Computed values

* In3B2As4Sb (space group R3m): PBEsol+D3(BJ)-ATM atomic volume 22.4 Å3/atom
* NbW3RuC5 (space group P3m1): PET-OMat-S (machine-learned potential) (remark: without LO-TO splitting) ω_max(Γ) 735 cm⁻¹
* Ga3BNAs3 (space group Amm2): PET-MAD-S 1.6 (machine-learned potential) G_Hill 61.59 GPa, Young's modulus (Voigt–Reuss–Hill average) 151.8 GPa, Poisson's ratio from the Hill-averaged bulk and shear moduli 0.232, empirical Vickers hardness estimate 9.301 GPa, polycrystalline longitudinal elastic wave velocity v_l 5.659 km s⁻¹, shear sound speed (polycrystalline) 3.343 km s⁻¹
* K2AuH5 (space group I4mm): DFT-HSE06 atomic volume 17.6 Å3/atom
* SnGe4Se4Te (space group R3m), (0001) plane strained biaxially by +0.75%: DFT-HSE06 theoretical smallest valence-to-conduction band gap at the same k-point 0.709 eV, energy difference ΔE with respect to the unstrained lattice 0.760 meV per atom, ⟨σ_∥⟩ (tension positive) 0.649 GPa
* BeHgMg2Se4 (space group R3m): DFT-PBEsol lowest Γ-point phonon frequency excluding acoustic modes (imaginary reported as negative) 21.60 cm⁻¹
* InGaPSb (space group P3m1): DFT-r2SCAN (remark: without LO-TO splitting) ω_max(Γ) 330 cm⁻¹
* FePd (space group I41/amd), +1% biaxial strain in the (001) plane, other dimensions held: LAK theoretical band gap E_g 0.00 eV
* CuZnHgBTe4 (space group I-4): DFT (LDA) atomic volume 25.4 Å3/atom
* Mg2Si (space group Fm-3m): LC-ωPBE theoretical smallest valence-to-conduction band gap at the same k-point 6.921 eV [expt.: smallest direct gap 2.17 eV]
* Zr2PdAu3Al2 (space group P3m1): HISS density of electronic states g(E) within roughly 0.2 eV on either side of the Fermi level 0.334 states/eV per atom
* MgSiS3 (space group R-3): PBEsol+D3(BJ) atomic volume 17.0 Å3/atom
* VPd7 (space group I4/mmm), uniaxially strained by -1% along [110]: HISS theoretical band gap E_g 0.00 eV
* pyrochlore La2Hf2O7 (space group Fd-3m): r2SCAN+D3(BJ) (remark: without LO-TO splitting) ω_max(Γ) 762 cm⁻¹ [expt.: highest zone-centre phonon 755 cm⁻¹ (pyrochlore, powder, highest Raman-active mode, F2g, Raman spectroscopy)]
* α-CF4, under 1 GPa: HSE06+D3 (remark: doubtful: the pseudopotential, basis or grid may have caused an error) lattice parameter a 8.262 Å, lattice parameter b 4.148 Å, length of lattice vector c 8.073 Å, theoretical density 2.417 g/cm^3, relative volume variation -9.877 % [expt.: CF4 (C2/c): a = 8.435, b = 4.32, c = 8.48 Å (diffraction, on the paper's own axes)]
* ordered Mg0.4Cd0.6S (space group R-3m), using the Mg2Pb3S5 cell parameters: DFT-HSE06 theoretical band gap E_g 1.58 eV
* In2SiO5 (space group Cmcm): DFT-PBEsol E_f -1.94 eV/atom
* NaLiRaSnSe4 (space group I-4), uniaxially strained by +2.4% along [001]: DFT-r2SCAN lattice parameter a 7.350 Å, length of lattice vector c 8.849 Å, theoretical density 4.797 g/cm^3, mean NN distance 2.707 Å, d_min(Sn–first shell) 2.537 Å, distance from tin to the furthest atom in its first coordination sphere 2.537 Å
* Zr3CuAu2Ga3Sn3 (space group P-1), (010) plane strained biaxially by -3%: PET-MAD-S 1.6 (machine-learned potential) atomic volume 18.2 Å3/atom
* W4SiC2P (space group P-6m2): DFT-PBEsol lowest Γ-point phonon frequency excluding acoustic modes (imaginary reported as negative) 56.37 cm⁻¹
* Cu2Al2SeSTe2 (space group C2), -1.5% uniaxial strain along [010]: DFT-r2SCAN atomic volume 23.4 Å3/atom
* Na2Pd3O4 (space group Immm), uniaxially strained by +1% along [001]: DFT-r2SCAN lowest Γ-point phonon frequency excluding acoustic modes (imaginary reported as negative) 75.77 cm⁻¹
* wurtzite CdTe (space group P63mc), +4.5% shear strain between [11-20] and [1-100]: PET-OMat-S (machine-learned potential) (remark: without LO-TO splitting) ω_max(Γ) 135 cm⁻¹ [expt.: unstrained CdTe (F-43m): highest zone-centre phonon 141 cm⁻¹ (Raman scattering)]
* VFeB2 (space group Amm2), under 10 GPa: DFT-r2SCAN lowest Γ-point phonon frequency excluding acoustic modes (imaginary reported as negative) 283.6 cm⁻¹